At the DFT-r2SCAN level, FeCoPt2Ni2 in P-6m2 (at 6 GPa) shows a net spin moment of 1.21 μ_B/atom.

At the PBE+U level, FeMoO3F2 in No. 63 shows a net spin moment of 0.00 μ_B/atom.

According to DFT-PBEsol, VCu3 in No. 194 (on the lattice of VPd3) has a net spin moment of 0.59 μ_B/atom.

According to DFT-HSE06, Ce3Pt4Ge2Si2 in No. 71 (at 6 GPa) (remark: doubtful: the cells may be in different spin or electronic states, so their differences needn't come from the stated change) has a net spin moment of 0.28 μ_B/atom.

At the DFT-r2SCAN level, Cs2FeH4 in I4/mmm shows a net spin moment of 0.29 μ_B/atom.

According to N12-SX, V2Pt2Se7Te in No. 156 (spins alternating (10-10) planes) has a net spin moment of 0.00 μ_B/atom.

At the r2SCAN+SOC level, Fe3As in No. 221 shows a net spin moment of 2.14 μ_B/atom.

According to DFT-PBEsol, TiGe in No. 187 (on the lattice of SnGe) has a net spin moment of 0.66 μ_B/atom.

According to DFT-PBEsol, bismuth iron oxide in No. 161 (remark: not the ground state) has a net spin moment of 0.64 μ_B/atom. As measured, BiFeO3 (perovskite) has a saturation moment per atom of 0.01 μB (in a saturating field, 5 K, weak ferromagnetism of canted antiferromagnet, epitaxial film, SQUID magnetometry).

According to DFT-HSE06, MnFe3PtNi in No. 25 has a net spin moment of 2.32 μ_B/atom.

At the WC level, CaFe4Sb12 in Im-3 (spins ferromagnetic) shows a net spin moment of 0.11 μ_B/atom.

According to DFT-r2SCAN, Co2MnGa in No. 123 (started as P4/mmm (form 1)) has a net spin moment of 1.27 μ_B/atom. Experiment gives Co2MnGa (Fm-3m) a saturation moment per atom of 1.02 μB.

According to MS2, TlAgMnSnCl6 in No. 146 (on the lattice of TlAgMnSnBr6) has a net spin moment of 0.50 μ_B/atom.

According to DFT-r2SCAN, CoCuAs in No. 129 has a net spin moment of 0.21 μ_B/atom.

At the DFT-r2SCAN level, MnFe7B8 in No. 8 shows a net spin moment of 1.07 μ_B/atom.

According to DFT-r2SCAN, CoPt6Sn in P4/mmm (+2% biaxial strain in the (001) plane) has a net spin moment of 0.47 μ_B/atom.

At the DFT-r2SCAN level, Mo3InO9 in P6mm shows a net spin moment of 0.08 μ_B/atom.

At the DFT-HSE06 level, CoPt5 in No. 38 shows a net spin moment of 0.68 μ_B/atom.

At the DFT-PBEsol level, CrAu2Ni in I-4m2 shows a net spin moment of 0.00 μ_B/atom.

At the DFT-HSE06 level, VInSbF6 in P3 (spins up-up-down) shows a net spin moment of 0.11 μ_B/atom.

According to DFT-HSE06, Hf2MnCo3 in No. 166 (-1.5% biaxial strain in the (0001) plane, other dimensions held) has a net spin moment of 0.95 μ_B/atom.

At the DFT-r2SCAN level, BaTaRhO6 in No. 149 shows a net spin moment of 0.22 μ_B/atom.

At the DFT-r2SCAN level, CoNi2 in No. 164 shows a net spin moment of 1.07 μ_B/atom.

According to DFT-r2SCAN, NpNi2Si2 in I4/mmm (+1.5% biaxial strain in the (110) plane) has a net spin moment of 0.10 μ_B/atom.

According to HSE06+D3, C16H28CuN2O2 in No. 15 (-1.5% biaxial strain in the (100) plane) has a net spin moment of 0.02 μ_B/atom.

At the optB88-vdW level, manganese diphosphide in No. 191 (remark: not the ground state; doubtful: this method may have relaxed the cell to another structure than the given one) shows a net spin moment of 0.34 μ_B/atom.

At the rMS-RPBEl level, Pt3Ni5 in No. 160 (spins ferromagnetic) shows a net spin moment of 0.60 μ_B/atom.

At the DFT (LDA) level, Ni5Ge in No. 65 shows a net spin moment of 0.00 μ_B/atom.

According to r2SCAN+SOC, NaCrSe2 in No. 164 (at 3 GPa) has a net spin moment of 0.75 μ_B/atom. As measured, NaCrSe2 (R-3m) at ambient pressure has a saturation moment per atom of 0.75 μB (single crystal, in a saturating field, 2 K, SQUID magnetometry).

At the DFT (LDA) level, Zr2FeIr in No. 123 (spins up-up-down) shows a net spin moment of 0.10 μ_B/atom.

At the WC level, L12 PtNi3 in No. 221 (+2% biaxial strain in the (111) plane) shows a net spin moment of 0.60 μ_B/atom. In the lab, unstrained PtNi3 (Cu3Au type (L1_2), ordered, Pm-3m) shows a saturation moment per atom of 0.38 μB (annealed, ordered; extrapolated to 0 K).

According to DFT-r2SCAN, Cs2MoCl4IBr in No. 107 has a net spin moment of 0.22 μ_B/atom.